Simulation summary

| Crystal | Symmetry | Case | Theory | Remark | Result | lab value |
|---|---|---|---|---|---|---|
| GaAlN2 | R-3m | keeping the ScAlN2 lattice | DFT (PBEsol) | without LO-TO splitting | top zone-centre optical mode 600 cm-1 | - |
| SnGe2Si3N8 | Pm | - | DFT (PBE) | - | calculated bandgap energy 2.55 eV | - |
| Zn2SSe | P-4m2 | - | PBEsol+D3(BJ) | - | formation energy per atom -0.73 eV atom⁻¹ | - |
| HfTi4N5 | R-3m | +2% isotropic strain within the (0001) plane | DFT (PBE) | - | density of states within about 0.2 eV of the Fermi energy 0.411 states/eV per atom | - |
| MoSeTe | P-6m2 | - | PBE+D3(BJ) | - | calculated bandgap energy 0.59 eV | - |
| rutile cobalt difluoride | - | - | DFT (PBE) | - | maximum spin magnetic moment on a single atom 2.589 μB | ordered moment 2.57 μB (for Co, at a low temperature) |
| Al2PAs | P3m1 | - | WC | - | directional harmonic mean hole mass ⟨1/mh*⟩⁻¹ 0.327 m₀ | - |
| Cd2Zn6SeS5Te2 | Cmm2 | -1% isotropic strain within the (001) plane | HSE06@PBE | - | calculated bandgap energy 1.58 eV | - |
| IrRhAl2 | P4/mmm | - | PET-OMat-S (machine-learned potential) | - | VRH shear modulus G 97.04 GPa; VRH Young's modulus 252.0 GPa; elastic stiffness constant C11 349.2 GPa; elastic stiffness constant C12 115.0 GPa; elastic stiffness constant C13 159.6 GPa; elastic stiffness constant C33 310.1 GPa | - |
| Co5PdNi4 | P3m1 | -0.75% biaxial strain in the (0001) plane | SevenNet-0 (machine-learned potential) | - | V/N 11.3 A^3/atom | - |
| tantalum(V) oxide | Cm | [001] axis strained uniaxially by +1.5% | HSE06@PBE | - | calculated bandgap energy 4.87 eV | unstrained Ta2O5 (phase not stated): band gap 4.2 eV (300 K) |
| InGa2Sb3 | P3m1 | at 1.5 GPa | r2SCAN meta-GGA | - | lattice parameter a 4.392 angstrom; lattice parameter c 10.80 angstrom; mass per unit volume 5.701 g/cm³; mean distance to the closest neighbouring atom 2.658 angstrom | - |
| HfPtS4 | P3m1 | - | LDA+SOC | - | CBM effective mass 0.54 m₀ | - |
| Ba2LaNbO6 | C2/m | - | HSE06@PBE | - | calculated bandgap energy 5.04 eV | - |
| Mg2AsCl | P3m1 | +1.2% isotropic strain within the (0001) plane | DFT (PBEsol) | without LO-TO splitting | top zone-centre optical mode 329 cm-1 | - |
| C54 titanium disilicide | - | [100] axis strained uniaxially by -1.5% | DFT (PBE) | - | density of states within about 0.2 eV of the Fermi energy 0.380 states/eV per atom; energy difference ΔE with respect to the unstrained lattice 3.129 meV atom⁻¹; stress along the uniaxial loading direction (positive for tension) -4.548 GPa | - |